| Compound | Symmetry | Case | Functional | Volume [Å³/atom] | observed |
|---|---|---|---|---|---|
| tetragonal Lu2Ca2O5 | P4/mmm | - | hybrid DFT (HSE06) | 15.3 | - |
| In4BNP4 | R3m | - | DFT (r2SCAN) | 20.7 | - |
| monoclinic LaCO | C2/m | - | MACE-MPA-0 (machine-learned potential) | 17.5 | - |
| triclinic C2H2BClF3N | P-1 | - | r2SCAN+D3(BJ) | 12.1 | volume = 12.98 Å³/atom (173 K, diffraction) |
| CaCu3Si2 | C2/m | - | SevenNet-0 (machine-learned potential) | 15.7 | - |
| triclinic GaIn2BNP3 | P1 | +1% (010) biaxial strain | DFT-PBEsol | 17.5 | - |
| tetragonal InCoFe | I4mm | - | DFT (r2SCAN) | 14.5 | - |
| tetragonal Pd8Rh | I4/mmm | +1.5% (001) biaxial strain | PET-OMAD-S (machine-learned potential) | 14.5 | - |
| tetragonal TiRb2ClBr5 | I4mm | - | hybrid DFT (HSE06) | 33.3 | - |
| tetragonal ordered In0.8Ga0.2N | I-4 | - | DFT-PBEsol | 14.6 | - |
| monoclinic CdMg2CaTe3Se | C2/m | - | DFT-PBEsol | 26.4 | - |
| trigonal MoWAs2Br2 | P3m1 | +2% (0001) biaxial strain | r2SCAN+rVV10 | 21.2 | - |
| orthorhombic PbSi4C7 | Amm2 | - | r2SCAN+rVV10 | 14.6 | - |
| MnPdNiGa | I-4m2 | -1% biaxial strain in the (001) plane | PET-OMat-S (machine-learned potential) | 13.4 | - |
| Fe5CoNi2 | I4/mmm | +2% biaxial strain in the (001) plane | DFT-PBEsol | 11.1 | - |
| tetragonal ordered Sr2.5Ca0.5Cd2 | P4/mmm | +1% (001) biaxial strain | DFT-PBEsol | 34.7 | - |